Calculated properties

Q: What does optB88-vdW give for CoPd (space group Pmmn)?
A: The DOS near EF (about ±0.2 eV) is 1.110 states/eV per atom, the ⟨vF⟩ is 2.889 10⁵ m/s, the spin polarisation of the electronic states near the Fermi level is -77.31 % and the largest local magnetic moment (spin contribution) is 1.793 μ_B.
Measurements on CoPd (alloy, Fm-3m) find an ordered moment of 2 μB (for Co, neutron diffuse scattering).

Task: estimate the r2SCAN meta-GGA result for the Se_i^0 defect in monoclinic ZrSe3 (space group P21/m, #11) (32-site supercell, μ_Se at the Se-rich limit) (remark: doubtful: it includes the strain energy of another functional's geometry).
Answer: E_form 2.32 eV

Q: What does optB88-vdW give for the V_S^0 defect (site 4 of 6) in monoclinic TaWMoS6 (space group Cm, #8) (27-atom host supercell) (remark: doubtful)?
A: The DOS near EF (about ±0.4 eV) is 0.330 states/eV per atom.

Task: estimate the r2SCAN0 result for SnSi2C3 (space group P3m1).
Answer: calculated electronic band gap 2.43 eV

Task: estimate the DFT (PBEsol) result for the Ga_Si defect in tetragonal ordered Ge0.75Si0.25 (space group P-4m2, #115) (on 1 of 16 sublattice sites) (remark: doubtful).
Answer: ΔE_sub 0.05 eV

Task: estimate the DFT (PBE) result for trigonal Pd3CuSn4 (space group P-3m1, #164).
Answer: mean atomic volume 20.3 Å³/atom

Q: What does DFT (PBE) give for hexagonal La2O3(0001) surface (space group P-3m1, #164) (6.2 Å thin film)?
A: The IP is 5.61 eV.

Q: What does DFT (PBEsol) give for tetragonal ordered Hf0.25Zr0.5Ti0.25O2 (space group I-4, #82)?
A: The volumetric mass density is 6.854 g/cc, the mean nearest-neighbor separation is 1.973 angstrom, the length of lattice vector a is 5.011 angstrom, the c is 10.36 angstrom and the average bond length from Ti to its 4 closest atoms is 1.854 angstrom.

Q: What does DFT (PBE) give for tetragonal Li3PS2Se2(100) surface (space group P-421m, #113) (6.2 Å thin film)?
A: The IP is 5.91 eV.

Q: What does DFT-LDA give for the Hg_In defect (site 3 of 4) in trigonal ordered InSe0.75S0.25 (space group P3m1, #156) (on 1 of 16 sublattice sites) (remark: doubtful: it includes the strain energy of another functional's geometry)?
A: The ΔE_sub is 1.03 eV.

Q: What does revPBE give for the (001) surface of Co (space group Fm-3m) (12.1 Å film)?
A: The electron work function is 4.22 eV.
In the lab, Co (fcc, Fm-3m) shows a work function of 5 eV.

Q: What does DFT (PBEsol) give for a (001) film of FeCo3 (about 8 Å thick ({111} on the underlying cubic axes), with Al for the outermost Fe)?
A: The mean nearest-neighbor separation is 2.425 angstrom, the distance between the outermost atomic planes is 6.326 angstrom and the first-neighbor distance from a substitutional site to the film's host atoms is 2.466 angstrom.

Task: estimate the DFT (PBE) result for the (010) surface of MgMnS2 (space group Cm) (7.3 Å film) (remark: not the ground state).
Answer: total magnetic moment per atom 1.25 μ_B/atom

Task: estimate the PET-MAD-S 1.6 (machine-learned potential) result for monoclinic Si4CSn3 (space group Pm, #6).
Answer: mean atomic volume 22.7 Å³/atom

Q: What does DFT-LDA give for a sheet of α-GeSe (space group Pnma) (1 layer)?
A: The IP is 4.38 eV.
As measured, GeSe (orthorhombic layered, Pnma) has an ionisation energy of 5.48 eV (XPS).

Task: estimate the DFT-LDA result for tetragonal YPtGa3 (space group I-4m2, #119).
Answer: DOS near EF (about ±0.4 eV) 0.385 states/eV per atom

Q: What does DFT-LDA give for the (100) surface of Si2CGe (space group Pmn21) (8.4 Å film)?
A: The calculated Eg (direct) is 0.728 eV.

Task: estimate the MACE-MPA-0 (machine-learned potential) result for the O_N defect in tetragonal TaZrCN (space group P4/mmm, #123) (on 1 of 8 sublattice sites).
Answer: ΔE_sub -1.47 eV

Task: estimate the PET-OMat-S (machine-learned potential) result for palladosilicide (Pd2Si).
Answer: heat of formation -0.69 eV per atom
In experiments on Pd2Si (P-62m), the formation enthalpy is -240 kJ/mol (298 K).

Q: What does MACE-MPA-0 (machine-learned potential) give for monoclinic PdNiGe2(010) surface (space group P21/m, #11) (3.6 Å thin film)?
A: The surface energy is 0.89 J m⁻².

Q: What does HSE06@PBE give for the (110) surface of InAlN2 (space group I-42d) (5.0 Å film)?
A: The electron affinity is 4.14 eV.

Q: What does PBE+D3(BJ) give for CaCdCl4 (space group C2/m)?
A: The average interlayer spacing is 5.775 angstrom.

Q: What does DFT (PBE) give for the Au_Zn defect in trigonal Cd2ZnS2Se (space group P3m1, #156) (on 1 of 4 sublattice sites)?
A: The ΔE_sub is 2.18 eV.

Task: estimate the PBE0@PBE result for the In_Al defect in cubic AlN (space group Fm-3m, #225) (on 1 of 16 sublattice sites).
Answer: calculated largest energy gap near the Fermi level 6.265 eV and calculated energy of the lowest unoccupied state relative to the highest occupied state 6.265 eV
Experiment gives undoped AlN (2H, P63mc) a band gap of 6.2 eV (300 K).

Task: estimate the DFT (PBE) result for monoclinic TiGeSi (space group C2/c, #15).
Answer: DOS near EF (about ±0.2 eV) 0.375 states/eV per atom

Q: What does GLLB-SC give for cubic TiPdSi (space group F-43m, #216)?
A: The calculated electronic band gap is 0.99 eV.

Task: estimate the EAM (force field) result for monoclinic TiWAl6(010) surface (space group C2/m, #12) (9.5 Å thin film).
Answer: surface energy 1.11 J m⁻²

Task: estimate the rev-vdW-DF2 result for an atomically thin sheet of orthorhombic PbI2 (space group Cmce, #64) (N = 3 layers).
Answer: electron affinity 4.06 eV

Q: What does SevenNet-0 (machine-learned potential) give for the V_Ir^0 defect in orthorhombic TiIrO4 (space group Cmmm, #65) (pure-element reservoirs, 24-atom supercell)?
A: The E_form is 3.03 eV.

Task: estimate the HSE06@PBE result for Sb4PO4Cl (space group C2/m).
Answer: calculated electronic band gap 0.65 eV

Task: estimate the PBE+D3(BJ) result for monoclinic ordered In0.5Al0.25Ga0.25S0.375Se0.625 (space group Pm, #6).
Answer: heat of formation -0.59 eV per atom

Task: estimate the PBEsol+U result for CdSb-type ZnAs(010) surface (11.0 Å thin film).
Answer: IP 4.88 eV